Within DFT (r2SCAN), the (010) surface of TiCoSi4 (space group Amm2) (6.9 Å film) is found to have an electronic density of states near the Fermi level (within about 0.2 eV) of 0.377 states/eV per atom.
Within DFT (PBE), ZrHfCN (space group R3m, No. 160) is found to have an electronic density of states near the Fermi level (within about 0.2 eV) of 0.247 states/eV per atom and a mean carrier speed at the Fermi energy of 8.362 10⁵ m/s.
The Cl$_{Se}$ defect (site 3 of 3) in a sheet of PdTa$_2$Se$_6$ (doped with 8.33% chlorine) was studied in DFT (PBEsol), where its vertical distance between the top and bottom atoms equals 3.911 Å, its average distance from the dopant site to its 3 nearest neighbors equals 2.636 Å and its relative variation of the area per atom equals -0.416 %.
Within DFT (PBEsol), the SnOsS(1 0 0) surface (space group Pmn2$_1$, No. 31) (d$_{slab}$ = 7.6 Å) is found to have a surface energy per unit area of 1.5 J m-2.
IrNiGe (space group P4/nmm, No. 129) was studied in PET-OMat-S (machine-learned potential), where its cell volume per atom equals 14 Å^3/atom.
Within DFT-LDA, the YKC$_4$(0 1 0) surface (space group C2/m, No. 12) (d$_{slab}$ = 5.8 Å) is found to have an ionization potential of 5.7 eV.
The neutral v$_{Cu}$ defect (site 2 of 3) in eta2-CuAl (30 atoms per supercell) was studied in DFT-LDA (remark: doubtful), where its electronic density of states near the Fermi level (within about 0.4 eV) equals 0.207 states/eV per atom.
Within DFT-LDA, the bcc indium(0 0 1) surface (d$_{slab}$ = 7.4 Å) (remark: doubtful) is found to have an electronic density of states near the Fermi level (within about 0.2 eV) of 0.358 states/eV per atom.
Within MACE-MPA-0 (machine-learned potential), Y$_3$LaN$_4$ (space group Pm-3m, No. 221) is found to have a cell volume per atom of 16 Å^3/atom.
CrB-type IrTh was studied in DFT (PBEsol) (remark: doubtful: the average over energy may be far from the value at the Fermi level itself, and can even change the other way), where its electronic density of states near the Fermi level (within about 0.4 eV) equals 0.592 states/eV per atom.
CuSrBaO$_3$ (space group Imm2, No. 44) was studied in DFT (PBEsol), where its cell volume per atom equals 16 Å^3/atom.
Within DFT (PBE), the neutral v$_{Mg}$ defect (6-fold site) in magnesium antimonide (space group P-3m1, No. 164) (30 atoms per supercell) (remark: doubtful) is found to have a total spin magnetic moment of the cell of 0.387 μB and a maximum local spin moment of 0.015 μB.
SnFe$_8$GeSi$_6$ (space group R3, No. 146) was studied in PET-OMat-S (machine-learned potential), where its formation energy equals -0.3 eV per atom.
Au$_2$Rb$_3$Cs$_3$Ge$_8$ (space group Pmm2, No. 25) was studied in DFT-LDA, where its calculated bandgap energy equals 0.7 eV.
Experimentally, Ge (Fd-3m) has a Poisson's ratio of 0.26 (diamond, 300 K), a longitudinal speed of sound of 5.5 km/s (single crystal), a transverse speed of sound of 3.2 km/s (cubic) and a Debye temperature of 374 K. Within GFN1-xTB (tight binding), diamond-cubic Ge (space group Fd-3m) is found to have a Poisson's ratio (Hill) of 0.296, a speed of sound (longitudinal, polycrystalline) of 4.785 km/s, a transverse sound velocity v$_t$ of the polycrystalline aggregate of 2.577 km/s and a Debye temperature Θ$_D$ from the average sound velocity of 295.4 K.
Within rev-vdW-DF2, GeBiSbTe4 (space group R3m, #160) is found to have a cell volume per atom of 32 Å^3/atom.
The neutral Te$_{Pb}$ defect in SnPbTe$_2$ (space group R-3m, No. 166) (28 atoms per supercell) was studied in hybrid DFT (HSE06), where its maximum local spin moment equals 0.000 μB.
Measurements on bulk SnSe (orthorhombic (GeS-type, Pnma)) find a smallest direct gap of 1.07 eV (single crystal, 20 K, photoreflectance). Within rev-vdW-DF2, a 2D form of alpha-tin(II) selenide (1-layer) is found to have a calculated minimum direct energy gap of 0.980 eV.
Within DFT (PBE), AlCu$_2$Co$_2$ (space group I4/mmm, No. 139) is found to have an electronic density of states near the Fermi level (within about 0.2 eV) of 0.983 states/eV per atom, a spin polarization near the Fermi level of -62.34 % and a maximum local spin moment of 0.694 μB.
Sb3GaSe2Te4 (space group Cm) was studied in DFT (PBEsol) (remark: doubtful), where its electronic density of states near the Fermi level (within about 0.2 eV) equals 0.109 states/eV per atom.
Within DFT (PBEsol), the (11-20) surface of α-GeTe (space group R3m) (16.9 Å film) is found to have an ionization potential of 4.7 eV.
As measured, AgGaSe2 (I-42d) has a band gap of 1.83 eV. chalcopyrite silver gallium diselenide was studied in AM05, where its calculated minimum direct energy gap equals 0.290 eV.
Ni$_5$Co$_3$Nb$_3$ (space group Cm, No. 8) was studied in DFT (PBEsol), where its electronic density of states near the Fermi level (within about 0.4 eV) equals 0.982 states/eV per atom and its maximum local spin moment equals 0.001 μB.
The neutral v$_{As}$ defect (next to 2 Ti and 4 W) in WTiAs$_2$ (space group Imm2, No. 44) (+1% biaxial strain in the (010) plane ({100} in the parent tetragonal cell), 36-atom supercell, referenced to the pure elements) was studied in DFT (PBE) (remark: doubtful: it includes the strain energy of another functional's geometry), where its formation enthalpy equals 3.6 eV.